Simulation summary

Within PBE+U, the (11-20) surface plane of ZnCuO2 [P3m1] (9.6 Å slab) is found to have a computed energy gap of 0.00 eV.

Pt4GeSi [C2/m] was studied in revPBE, where its DOS within ~0.4 eV of E_F equals 0.278 states/eV per atom.

Within PBEsol, the (1 0 0) surface plane of pyrite PdSe2 (15.8 Å slab) is found to have an average nearest-neighbor distance of 2.465 Å, a height difference between the highest and lowest nuclei in the film of 13.91 Å and a shortest interatomic distance of 2.404 Å.

K2WO4 [C2/m] was studied in PBEsol, where its computed energy gap equals 4.54 eV.

An Ag atom occupying a Zn lattice site in ZnCd3S3Se [Pm] (1 out of 4) was studied in PBEsol, where its energy of substitution equals 2.19 eV.

Nb substituting for Ti in BaSrTi2O6 [Amm2] (1 in 8) was studied in PBEsol, where its energy of substitution equals 0.96 eV.

ZnSn3O4 [P-1] was studied in HSE06, where its computed energy gap equals 1.50 eV.

A neutral Mo vacancy (next to 6 S) in Mo2S3Se [P3m1] (24-atom cell) was studied in PBE+D3(BJ) (remark: doubtful: the moment doesn't fit the electron count, so bands are partly filled on this k-mesh), where its net μ_spin per cell equals 1.812 μ_B and its largest local magnetic moment (spin contribution) equals 0.241 μ_B.

A Ge atom occupying a B lattice site in B2S2Te [I41md] (1 out of 12) was studied in PET-OMat-S (machine-learned potential), where its energy of substitution equals 0.74 eV.

Within r²SCAN, AlInN2 [P3m1] is found to have a highest Γ-point phonon frequency of the simulation cell of 726.4 cm^-1.

C54 TiSi2 was studied in MACE-MPA-0 (machine-learned potential), where its volume equals 14.0 Å^3/atom. Experimentally, TiSi2 (Fddd) has a volume of 14.14 Å³/atom (diffraction).

AlInCu2O4 [P-3m1] was studied in r²SCAN+D3(BJ)-ATM (remark: doubtful), where its hole effective mass (harmonic mean over directions) equals 3.375 mₑ.

Within PBEsol, Bi3Pt2Sb [R-3] is found to have a c33 of 143.4 GPa and a c44 of 46.49 GPa.

Within PBE, the (100) surface of K3PtO2 [P42/mnm] (9.4 Å film) is found to have a γ_surf of 0.46 J m-2.

Within PBEsol, CeAsS [P4/nmm] is found to have a total magnetic moment per atom of 0.21 μB per atom.

Within rVV10, SnGeO2 [P4mm] is found to have a bulk modulus of 43 GPa.

Within r²SCAN, the (100) surface of CaC2-type LuC2 [I4/mmm] (5.3 Å film) is found to have a work function φ of 3.32 eV.

Within PBE, a neutral Sb vacancy defect (site 2 of 2) in Ga2SbAs [Pmm2] (relative to the pure elements, supercell of 24 atoms) (remark: doubtful) is found to have an energy of formation of 2.42 eV.

The (0 0 1) surface plane of MnMgGe [P4/nmm] (19.3 Å slab) was studied in PBE, where its DOS within ~0.2 eV of E_F equals 0.571 states/eV per atom and its largest local magnetic moment (spin contribution) equals 2.120 μ_B.

Al8Sb3As3Bi2 [Fmm2] was studied in PBE, where its volume equals 28.2 Å^3/atom.

The (10-10) surface plane of InN (9.2 Å slab) was studied in PBEsol, where its electron affinity (EA) equals 4.85 eV. As measured, InN (P63mc) has an electron affinity of 5.8 eV (approximate value).

Si3GeSn2 [Imm2] was studied in PBE, where its unit-cell parameter a equals 4.126 Å, its unit-cell edge length b equals 4.172 Å and its length of lattice vector c equals 17.86 Å.

The (110) surface of B2 TiCo [Pm-3m] (4.2 Å film) was studied in PBE, where its total magnetic moment per atom equals 0.00 μB per atom.

GeC3Si12 [Pm] was studied in PET-OMAD-S (machine-learned potential), where its volume equals 16.0 Å^3/atom.